MoSSe in P-3m1, sheet, 2 layers / LDA (VWN) / calculated Eg^dir: 1.655 eV
(001)-oriented NaBiO2 surface in C2/c, no. 15, 7.2 Å thick film / HSE06@PBE / calculated Eg^dir: 2.205 eV
ScSbSe2Te in R3m, no. 160, ultrathin sheet, thickness of 2 layers / vdW-DF-cx / calculated Eg^dir: 0.474 eV
lonsdaleite (carbon) in P63/mmc, no. 194, (0001) face, slab thickness 18.7 Å, H-passivated / DFT-PBE / calculated Eg^dir: 2.247 eV [measured: bulk C (diamond, Fd-3m): smallest direct gap 7.3 eV (298 K)]
Sn2S3Te in Imm2, (110) surface, 5.4 Å film / DFT-PBEsol (remark: doubtful: the gap is so narrow that the bands may be crossed or inverted) / calculated Eg^dir: 0.390 eV
aluminum arsenide, film, in (110) orientation,, slab thickness of about 12 Å / HSE06@PBE / calculated Eg^dir: 2.279 eV
(100)-oriented t-hafnia surface, 5.4 Å thick film / DFT-PBE / calculated Eg^dir: 2.600 eV [measured: bulk HfO2 (monoclinic, P21/c): smallest direct gap 5.61 eV (powder, 300 K, diffuse reflectance)]
bismuth(III) telluride in R-3m, no. 166, ultrathin sheet, thickness of 3 layers / DFT-HSE06 / calculated Eg^dir: 0.757 eV [measured: bulk Bi2Te3 (R-3m): smallest direct gap 0.18 eV]
(100)-oriented Cd2Hg2ZnS5 surface in Imm2, no. 44, 6.1 Å thick film / rSCAN / calculated Eg^dir: 1.548 eV
BN in F-43m, (110) surface, 7.6 Å film / HSE06@PBE / calculated Eg^dir: 4.664 eV [measured: BN (hexagonal layered, P63/mmc): smallest direct gap 6.36 eV (film, 300 K, photocurrent excitation spectroscopy)]
ScAlN2 in P4/mmm, no. 123 / DFT-HSE06 / calculated Eg^dir: 1.868 eV
anti-CdCl2-type Cs2O in R-3m, (11-20) surface, 4.1 Å film / DFT-r2SCAN / calculated Eg^dir: 1.040 eV [measured: bulk Cs2O (R-3m): smallest direct gap 2.2 eV (powder, 4.2 K, optical absorption)]
(11-20)-oriented Ga3P2As surface in P3m1, no. 156, 3.9 Å thick film / DFT-PBEsol / calculated Eg^dir: 1.899 eV
(110)-oriented cadmium germanium phosphide chalcopyrite surface, 8.1 Å thick film / HSE06@PBE / calculated Eg^dir: 1.713 eV [measured: bulk CdGeP2 (chalcopyrite, I-42d): band gap 1.8 eV (298 K)]
Cd4ZnTe5 in R3m, (11-20) surface, 6.8 Å film / DFT-PBEsol / calculated Eg^dir: 1.551 eV [measured: Cd0.8Zn0.2Te (alloy, F-43m): optical gap 1.57 eV (300 K, transmission cut-on energy, optical transmission)]
AgPS3 in C2/m / PBE0@PBE / calculated Eg^dir: 3.644 eV
(010)-oriented Ge2BiSbTe5 surface in Cm, no. 8, 12.1 Å thick film / DFT-PBEsol / calculated Eg^dir: 0.505 eV
germania in Pa-3, no. 205 / DFT (LDA) / calculated Eg^dir: 0.555 eV [measured: GeO2 (rutile, P42/mnm): band gap 4.68 eV]
high-temperature clinoenstatite (magnesium metasilicate) / PBE+D3 / calculated Eg^dir: 4.885 eV [measured: MgSiO3 (enstatite, Pbca): band gap 8.8 eV (300 K, normal-incidence specular reflectance)]
(10-10)-oriented Sn3SeTe2 surface in P-3m1, no. 164, 7.6 Å thick film / DFT-PBEsol / calculated Eg^dir: 0.551 eV
Ga5PAs4 in R3m, no. 160 / WC / calculated Eg^dir: 0.721 eV [measured: GaP0.2As0.8 (alloy, F-43m): band gap 1.65 eV (300 K, direct, electroreflectance)]
BiSbTe3 in P21/m, no. 11 / PBE+D3(BJ) (remark: doubtful: the gap is so narrow that the bands may be crossed or inverted) / calculated Eg^dir: 0.095 eV
(11-20)-oriented Ga2NAs surface in P3m1, no. 156, 7.1 Å thick film / r2SCAN+rVV10 / calculated Eg^dir: 0.830 eV
MoSTe in Cm, no. 8 / HSE06@PBE / calculated Eg^dir: 1.470 eV